DFT results

rocksalt InN in Fm-3m | DFT-HSE06 | theoretical E_gap 1.05 eV [observed: InN (wurtzite, P63mc): band gap = 0.7 eV (298 K, approximate)]
ScAlN2 in P2/m | DFT-PBEsol | theoretical E_gap 0.67 eV
CuInSn in P42/mmc, cell parameters taken from AuInSn | DFT-r2SCAN | phonon-induced electrical resistivity parallel to the basal plane at 300 K 12.94 μΩ cm | 300 K lattice-scattering resistivity along c 14.17 μΩ cm | electron-phonon interaction constant lambda 0.652 | electronic mean free path at T = 300 K 8.112 nm
Pb3Si5 in I-42m | HSE12 (remark: doubtful) | theoretical E_gap 0.53 eV
2H-MoTe2 in P63/mmc, -1% uniaxial strain along [11-20] | r2SCAN+rVV10 (remark: without LO-TO splitting) | highest-frequency Γ mode without LO–TO splitting 293 cm-1 [observed: unstrained MoTe2 (P63/mmc): highest zone-centre phonon = 290 cm⁻¹ (micro-Raman)]
BiGeTe2 in R-3m | DFT-PBEsol (remark: without LO-TO splitting) | highest-frequency Γ mode without LO–TO splitting 148 cm-1
CdHgS2 in P-4m2, pressure: 2 GPa | optB88-vdW | theoretical minimum vertical band gap 0.311 eV
TaMo2SiC4 in P3m1 | DFT-PBEsol | incompressibility 224 GPa